DFT results

Crystal & Space group & Case & Functional & Remark & Result & measured \\
\hline
CuNbTe₂ & P6₃mc & - & rev-vdW-DF2 & - & formation energy per atom -0.24 eV/atom & - \\
face-centered cubic platinum & - & - & DFT (PBEsol) & - & ω_log 10.8 meV; λL (clean limit) 27 nm; intrinsic coherence length ξ0 605 nm; λ⟨ω²⟩ 79 meV² & - \\
Mg₃OsO₆ & R-3 & - & r2SCAN meta-GGA & - & magnetization M 0.20 μ_B/atom & - \\
Y₄CN & Imma & - & phonons alone in r²SCAN, at 300 K & - & electron MFP at 300 K (r²SCAN, incl. SOC correction if any) 4.5 nm; intrinsic (phonon-limited) resistivity ρ at 300 K 53.52 μΩ cm & - \\
Mg5Pd2Ga5 & C2/m & (31-3) surface & r2SCAN meta-GGA & - & specific surface energy 0.75 J m-2 & - \\
Sr₂Au₃Bi & Fmmm & - & r2SCAN meta-GGA & - & volume 27.8 Å³ per atom & - \\
zinc blende beryllium selenide & - & - & r²SCAN+rVV10 & - & formation energy per atom -0.94 eV/atom & - \\
olivine-type Mg₂GeS₄ & - & - & strained cells' levels (r²SCAN, without spin-orbit coupling) & - & hole deformation potential Ξh 1.9 eV & - \\
rhombohedral bismuth(III) telluride & R-3m & - & HSE06 hybrid DFT & - & computed band-gap energy 0.91 eV & band gap 0.15 eV (rhombohedral tetradymite, spectroscopy) \\
sodium neodymium tungstate & I-4 & - & r2SCAN meta-GGA & - & bulk elastic modulus 78 GPa & - \\
ScTiRu₂ & Fm-3m & - & phonons alone in r²SCAN, at 300 K & - & electron MFP at 300 K (r²SCAN, incl. SOC correction if any) 18.3 nm; phonon-limited electrical resistivity at 300 K (r2SCAN, including any spin-orbit correction) 5.85 μΩ cm & - \\
BaZrTe₃ & Pnma & temperature: 300, grain: 20 & Boltzmann equation in PET-OMAD, on a structure that the potential relaxed and DFT didn't & - & orientationally averaged lattice thermal conductivity κ_lat with grain-boundary scattering (d = 20 nm, T = 300 K, ML potential, BTE) 0.768 W/(m K) & - \\
YPt₄ & Imma & - & DFT (PBEsol) & - & mass density 17.24 g/cc; energy relative to the most stable decomposition products 32 meV per atom; DOS(EF) 0.65 per eV per atom & - \\
Hg₃V₂O₈ & Cmce & - & HSE06 hybrid DFT & - & computed band-gap energy 3.43 eV & - \\
Pd₂AsSe & P2₁/c & (100) face & r2SCAN meta-GGA & - & specific surface energy 0.39 J m-2 & - \\
MnCo₃Ge₂ & P-3m1 & - & r2SCAN meta-GGA & - & bulk elastic modulus 193 GPa & - \\
Y3PbC & Pm-3m & - & r2SCAN meta-GGA & - & magnetization M 0.00 μ_B/atom & - \\
Zn₂PN₃ & Cmc2₁ & temperature: 300 & HSE06 hybrid DFT & - & HSE06 BTE lattice thermal conductivity κL in the best-conducting direction at 300 K 32.44 W/(m K); Tr(κL)/3 of the isotope-pure crystal at 300 K from the phonon Boltzmann equation with HSE06 30.70 W/(m K); relative contribution of four-phonon processes to the scattering of heat-carrying modes at 300 K, from the Boltzmann transport equation with HSE06 4.8 %; HSE06 BTE mean free path Λ50 at 50% thermal conductivity accumulation at 300 K 310.3 nm; phonon thermal conductivity along a at 300 K from the BTE with HSE06 force constants 29.17 W/(m K); HSE06 phonon thermal conductivity in the b direction at 300 K from Boltzmann transport theory 26.46 W/(m K) & - \\
MnInTeO₆ & Pc & - & r²SCAN+U & without scattering by spins & a-axis lattice thermal conductivity κ_lat at 300 K (r2SCAN+U, phonon BTE) 6.58 W/(m K); lattice thermal conductivity along the b axis at 300 K (BTE, r2SCAN+U) 6.36 W/(m K); c-axis lattice thermal conductivity at 300 K from the Boltzmann transport equation with r2SCAN+U 8.81 W/(m K); maximum directional κL at 300 K from the r2SCAN+U phonon Boltzmann transport equation 8.95 W/(m K); κl,avg (300 K, isotopically pure, BTE, r²SCAN+U) 7.30 W/(m K) & - \\
Sr2La2MgZr3O12 & P1 & - & r2SCAN meta-GGA & - & magnetization M 0.00 μ_B/atom & - \\
Rh3In2S2 & R-3m & - & r²SCAN with the coupling to phonons & - & linear specific heat coefficient γel (r2SCAN, incl. any SOC correction) 10.89 mJ/(mol K²) & - \\
Ca₃Ge₂P₄ & P2₁/c & - & r2SCAN meta-GGA & - & mass density 3.17 g/cc; energy relative to the most stable decomposition products -41 meV per atom; E_coh per atom 4.00 eV/atom & - \\
La₂(CN₂)NCl & Cmmm & - & G0W0 with spin-orbit coupling & - & computed band-gap energy 2.98 eV & - \\
A15 V₃As & Pm-3n & (221) face & r2SCAN meta-GGA & - & E_vac − EF 3.95 eV & - \\